{"formula": "LuAl3", "sg": "P63/mmc", "case": "(0001) surface, 9.2 Å film", "xc": "r2SCAN+rVV10", "calculated VBM–CBM gap [eV]": 0.00, "measured": "bulk LuAl3 (Pm-3m): band gap 0 eV (a metal, no gap)"}
{"formula": "B20 CoSi", "sg": "P213", "xc": "DFT (PBEsol)", "formation enthalpy [eV per atom]": -0.74, "measured": "formation enthalpy -24 kcal/mol (FeSi type)"}
{"formula": "Mn2GaAl", "sg": "Pmmm, No. 47", "xc": "DFT (PBE)", "remark": "without LO-TO splitting", "ω_max(Γ) [cm⁻¹]": 318}
{"formula": "Hf3ZrN4", "sg": "P4/mmm, No. 123", "case": "neutral vacant N site (VN) (next to 5 Hf and 1 Zr), 32-atom cell, from the pure elements", "xc": "DFT (PBE)", "ΔE_f [eV]": 3.15}
{"formula": "boron nitride (BN)", "sg": "Fmm2, No. 42", "case": "nanosheet, 2 layers", "xc": "DFT (r2SCAN)", "electron affinity (EA) [eV]": 1.29, "measured": "BN (cubic, F-43m): electron affinity -0.3 eV"}
{"formula": "Ta2NbC3", "sg": "P-3m1, No. 164", "case": "neutral Ta antisite on the Nb site (TaNb), 24-atom cell", "xc": "DFT (PBEsol)", "mean outward relaxation of the nearest neighbours around the defect [Å]": -0.009, "max. displacement of host atoms [Å]": 0.010}
{"formula": "TaNbN", "sg": "P3m1", "case": "neutral Ta vacancy, 27-atom cell, from the pure elements", "xc": "PET-OMAD-S (machine-learned potential)", "ΔE_f [eV]": 2.55}
{"formula": "4H-tin(IV) sulfide", "case": "nanosheet, 1 layer", "xc": "PBE+D3(BJ)", "⟨d_NN⟩ [Å]": 2.587, "separation of the outermost nuclei along the surface normal [Å]": 2.972, "a [Å]": 3.668}
{"formula": "titania (anatase)", "case": "(110) slab, 6.7 Å film", "xc": "PBE+U", "remark": "doubtful: it includes the strain energy of another functional's geometry", "specific surface energy [J/m^2]": 1.38, "measured": "TiO2 (anatase, I41/amd): mean surface energy 0.74 J/m² (anhydrous surface)"}
{"formula": "Ga2CO (11-20) surface", "sg": "R3m, No. 160", "case": "4.9 Å film", "xc": "DFT (r2SCAN)", "calculated minimum vertical band gap [eV]": 0.445}
{"formula": "Ta2TiC3 (10-10) surface", "sg": "P-3m1, No. 164", "case": "5.4 Å film", "xc": "DFT (PBEsol)", "⟨d_NN⟩ [Å]": 2.013, "z_max − z_min of the slab's atomic positions [Å]": 4.181, "shortest interatomic contact [Å]": 1.992}
{"formula": "wurtzite cadmium(II) telluride", "xc": "PET-OMat-S (machine-learned potential)", "formation enthalpy [eV per atom]": -0.46, "measured": "CdTe (F-43m): formation enthalpy -92.5 kJ/mol (single crystal, 298 K)"}
{"formula": "Ti4InAlC2", "sg": "P-6m2, No. 187", "case": "Si atom occupying an Al lattice site (SiAl), 1 in 4", "xc": "PBE+rVV10L", "DOS within ~0.4 eV of E_F [states/eV per atom]": 0.350}
{"formula": "breithauptite (nickel monoantimonide)", "case": "Ge atom occupying a Sb lattice site (GeSb), 1 in 16", "xc": "r2SCAN+SOC", "remark": "doubtful: it includes the strain energy of another functional's geometry", "substitutional energy [eV]": 0.22}
{"formula": "2H-TaS2", "sg": "P63/mmc", "case": "sheet, 3 layers", "xc": "LDA (VWN)", "DOS within ~0.2 eV of E_F [states/eV per atom]": 0.745}
{"formula": "GdFeO3-type YTiO3", "xc": "DFT (PBE)", "a [Å]": 5.708, "cell length b [Å]": 7.679, "cell parameter along the c axis [Å]": 5.327, "D_calc [g/cm^3]": 5.256, "⟨d_NN⟩ [Å]": 2.084, "Ti–neighbour distance averaged over the 6 closest atoms [Å]": 2.048, "measured": "a = 5.672 Å (295 K, X-ray diffraction, on the paper's own axes)"}